When Na3Y2ScO6 in No. 12 is calculated with r2SCAN, the cell volume per atom is 13 Å3/atom.
We ran r2SCAN on LiAcPH in No. 129 and found that its cell volume per atom is 19 Å3/atom.
When ScZnAl in No. 187 is calculated with r2SCAN, the cell volume per atom is 18 Å3/atom.
We ran r2SCAN on Sc8MgC5 in No. 12 and found that its cell volume per atom is 17 Å3/atom.
When TiPd3Al in No. 63 is calculated with r2SCAN, the cell volume per atom is 15 Å3/atom.
When Tl2PuSnTe4 in P2/m is calculated with r2SCAN+rVV10, the cell volume per atom is 34 Å3/atom.
When CsInVCl6 in No. 149 is calculated with r2SCAN+U+rVV10, the cell volume per atom is 32 Å3/atom.
When NaLiYCl5 in No. 15 is calculated with r2SCAN+rVV10, the cell volume per atom is 26 Å3/atom.
When Fe2Pd9Zn in No. 123 is calculated with r2SCAN, the cell volume per atom is 14 Å3/atom.
When Hf(P2S6)2 in No. 88 is calculated with r2SCAN, the cell volume per atom is 24 Å3/atom.
When BiPaTe4 in P2/m is calculated with r2SCAN+rVV10, the cell volume per atom is 38 Å3/atom.
We ran r2SCAN on ScW2Mn9 in No. 5 and found that its cell volume per atom is 14 Å3/atom.
We ran r2SCAN on Na3IrH6 in No. 62 and found that its cell volume per atom is 12 Å3/atom.
We ran r2SCAN+U+rVV10 on Li2MoCl6 in R-3 and found that its cell volume per atom is 21 Å3/atom.
We ran r2SCAN+U on Ba4La4Cu4O9(BO3)3 in No. 25 and found that its cell volume per atom is 14 Å3/atom.
We ran r2SCAN on MgInGa4 in No. 216 and found that its cell volume per atom is 20 Å3/atom.
When C20H10F2N2O2 in P-1 is calculated with r2SCAN+rVV10, the cell volume per atom is 10 Å3/atom. Experimentally, C20H10F2N2O2 (P-1) has a volume of 10.94 Å³/atom (293 K, diffraction).
We ran r2SCAN on Y2Ag in No. 62 and found that its cell volume per atom is 27 Å3/atom.
We ran r2SCAN+rVV10 on NaBaTaSe4 in No. 11 and found that its cell volume per atom is 30 Å3/atom.
When C13H13BrN2O3 in No. 2 is calculated with r2SCAN+rVV10, the cell volume per atom is 10 Å3/atom.
When RbNCl in No. 14 is calculated with r2SCAN+rVV10, the cell volume per atom is 34 Å3/atom.
When MnCo3 in P4/mmm is calculated with r2SCAN, the cell volume per atom is 12 Å3/atom.
We ran r2SCAN+rVV10 on MnC6H2O4N2·2H2O in P-1 and found that its cell volume per atom is 9 Å3/atom. In experiments on it, the volume is 10.04 Å³/atom (293 K, diffraction).
When Na2MoF6 in P42/mnm is calculated with r2SCAN+U, the cell volume per atom is 14 Å3/atom.